DFT results

[GW (G0W0 from PBE)] hexagonal potassium bismuthide (P6₃/mmc, #194), lattice parameters set to K₃Sb values: computed smallest direct gap = 0.482 eV
[PBEsol0] trigonal zinc selenide (P3m1, #156): computed smallest direct gap = 2.974 eV [observed: ZnSe (zincblende, F-43m): band gap = 2.7 eV (298 K)]
[HLE16] LuSc3O6 (R3): computed smallest direct gap = 4.474 eV
[LC-ωPBE] greenockite (cadmium sulfide): computed smallest direct gap = 7.059 eV [observed: band gap = 2.42 eV]
[HSE06] KCuS (P63/mmc): computed smallest direct gap = 1.640 eV
[HSE06] tetragonal SrCuSeF (P4/nmm, #129), uniaxial strain ∥ [110]: +1%: computed smallest direct gap = 2.402 eV, energy relative to the unstrained cell = 0.357 meV/atom, uniaxial stress, positive in tension = 0.617 GPa [observed: SrCuSeF (P4/nmm): band gap = 2.8 eV (film, UV-vis-NIR optical transmission)]
[r²SCAN] monoclinic BaCu₂SiTe₃Se (Cm, #8): computed smallest direct gap = 0.965 eV
[sX-LDA] tetradymite-type Sb₂SeTe₂ (R3̄m, #166), strained +6.75% in shear between [11̄00] and [0001] (remark: doubtful: the gap is so narrow that the bands may be crossed or inverted): computed smallest direct gap = 0.053 eV [observed: unstrained Sb2SeTe2 (R-3m): band gap = 0.34 eV (296 K, optical transmission)]
[HSE06] orthorhombic LiGaSSe (I2₁2₁2₁, #24), (010) biaxial strain, ε_∥ = -3%, ε_⊥ = 0: computed smallest direct gap = 3.862 eV, energy relative to the unstrained cell = 12.76 meV/atom, mean in-plane stress, positive in tension = -3.351 GPa
[SCAN] trigonal Al₄AsSb₃ (P3m1, #156): computed smallest direct gap = 0.598 eV
[HSE06] monoclinic RbSnSe₂F (P2₁/m, #11): computed smallest direct gap = 1.827 eV
[r2SCANh] Au2InAlS2Se2 (C2), -3% biaxial strain in the (010) plane: computed smallest direct gap = 2.868 eV
[HISS] trigonal In₃Al₃P₂Sb₄ (P3m1, #156), external pressure of 1.5 GPa: computed smallest direct gap = 0.537 eV
[HSE06] monoclinic CsRb₂InBr₃Cl (Pm, #6), biaxially strained by -0.8% in the (001) plane: computed smallest direct gap = 4.215 eV
[optB88-vdW] K2Cd2SSe2 (C2/m): computed smallest direct gap = 1.281 eV
[HISS+SOC] monoclinic strontium scandate (C2/m, #12): computed smallest direct gap = 5.803 eV